C6H11I3N2O (P21/c): theory against experiment

Volume
- calculated, hybrid DFT (HSE06): 16.09 Å³/atom
- calculated, DFT (PBEsol): 14.1 Å³/atom
- calculated, DFT-LDA: 12.59 Å³/atom
- calculated, DFT (r2SCAN): 14.6 Å³/atom
- calculated, PET-OMat-S (machine-learned potential): 15.95 Å³/atom
- measured: 13.64 Å³/atom (150 K, diffraction)